Computed values

MnCoSi2 (P21) was studied in r²SCAN, where its ΔHf equals -0.4 eV per atom. Within r²SCAN+U (on a learned potential's structures, which DFT didn't relax again where its forces were small, with any size correction from that potential's own relaxations), Fe2B2O5 (P-1) is found to have a migration energy Em of H_i along the easiest route of 0.217 eV. Within r²SCAN+U, cubic LaCuO3 is found to have a B0 of 192 GPa. Within HSE06, K2HgGeTe4 (I-42m) is found to have a calculated bandgap of 1.0 eV. 3R-silver nickel oxide (R-3m, rhombohedral) was studied in r²SCAN, where its ΔHf equals -0.8 eV per atom. NbPd6Ag (P4/mmm, tetragonal) was studied in r²SCAN, where its modulus of rigidity equals 63 GPa and its E equals 168 GPa. Within r²SCAN+rVV10, Y2Sc2Tl2O (I4/mmm, tetragonal) is found to have a modulus of rigidity of 57 GPa and an E of 141 GPa. YInS3 (P212121, orthorhombic) was studied in r²SCAN, where its ΔHf equals -1.5 eV per atom. TaSi31 (Cm) was studied in HSE06, where its calculated bandgap equals 0.7 eV. Within r²SCAN, UMn6Ge6 (P6/mmm) (elements: metals) is found to have a lowest energy change on exchanging the positions of two dissimilar atoms of 1.75 eV. AgCd2GaS4 (Pmn21) was studied in r²SCAN, where its ΔHf equals -0.7 eV per atom. Within r²SCAN+DMFT at 600 K, paramagnetic, wolframite nickel tungsten oxide (double counting: following, kelvin: 600) is found to have a calculated paramagnetic-phase band gap from dynamical mean-field theory of 3.6 eV, a largest long-lived local moment along one axis in paramagnetic DMFT of 1.85 Bohr magnetons and a largest instantaneous local magnetic moment along one axis from DMFT of 1.89 Bohr magnetons. Measurements on NiWO4 (wolframite, P2/c) find a band gap of 2.97 eV. The (11-1) surface of Cu2Ga2Se3S (C2) was studied in r²SCAN, where its specific surface energy equals 0.4 J/m2. AgMg2GaTe4 (I-42m) was studied in r²SCAN+rVV10, where its crystallographic density Dx equals 4.81 g/cm3, its decomposition energy ΔEd (compound minus competing phases) equals 14 meV per atom and its crystal binding energy relative to isolated atoms equals 3.12 eV per atom. ThNi2Sn2 (P4/nmm, tetragonal) was studied in r²SCAN, where its crystallographic density Dx equals 9.89 g/cm3, its decomposition energy ΔEd (compound minus competing phases) equals -5 meV per atom, its crystal binding energy relative to isolated atoms equals 4.85 eV per atom and its DOS(EF) equals 0.45 per eV per atom. Within r²SCAN, HoFeSi3 (I4mm) is found to have a ΔHf of -0.5 eV per atom. Within r²SCAN+U, Sr16Cr7VSb8O48 (I4/m) is found to have a net magnetic moment μ of 0.0 μB/atom. BaAl2Si2 (P-3m1, trigonal) was studied in r²SCAN, where its net magnetic moment μ equals 0.0 μB/atom. Ti4PdZn (P4/mmm) was studied in r²SCAN+rVV10, where its elongation of the equilibrium morphology equals 1, its Wulff shape flatness equals 1.105, its fraction of the Wulff shape covered by the predominant {hkl} family equals 33 %, its mean specific surface energy of the Wulff polyhedron equals 2.30 J/m2, its formation energy at a particle size of 5 nm equals -0.040 eV per atom and its ECS sphericity equals 0.96. La3YO6 (Ia-3) was studied in r²SCAN+rVV10, where its B0 equals 126 GPa. Within r²SCAN, fluorite-type strontium dichloride is found to have a calculated minimum direct band gap of 5.99 eV. Experimentally, SrCl2 (Fm-3m) has a band gap of 7.5 eV (Cl K and L2). Cs24Pr8ScSb15O48 (P3m1, trigonal) was studied in a fit to the RPA's screening (on r²SCAN's bands), where its inverse range of the dielectric screening equals 1.24 Å⁻¹. Within r²SCANh, ZrTi12Sn3O32 (C2, monoclinic) is found to have a calculated bandgap of 3.8 eV. Tl3NbO4 (Imm2) was studied in HSE06, where its calculated minimum direct band gap equals 3.82 eV.